First-principles data

Crystal & Symmetry & System & Theory & Calculated direct gap Eg,dir [eV] & measured \\
\hline
rhombohedral InAlO3 & R32 & keeping the InGaO3 lattice & RPBE & 2.197 & - \\
tetragonal CdInGaSe4 & I-4 & -4.5% biaxial strain in (110), no Poisson relaxation & HSE06@PBE & 1.845 & - \\
trigonal In6P5As & P3m1 & - & HSE06 & 0.943 & - \\
rhombohedral InGaO3 & R32 & -2.25% biaxial strain in (10-10), no Poisson relaxation & HSE06@PBE & 3.382 & unstrained InGaO3 (β-Ga2O3 type, C2/m): band gap = 3.3 eV (approximate) \\
wurtzite SiGe & P6_3mc & - & GW (G₀W₀@PBE) & 0.943 & - \\
GeBiSbTe4 & - & sheet & HSE06@PBE & 1.000 & - \\
trigonal MgBrI & P3m1 & -0.8% [11-20] uniaxial strain & GW (G₀W₀@PBE) & 4.824 & - \\
tetragonal hafnium oxide & - & - & GW (G₀W₀@LDA) & 6.524 & HfO2 (monoclinic, P21/c): smallest direct gap = 5.61 eV (powder, 300 K, diffuse reflectance) \\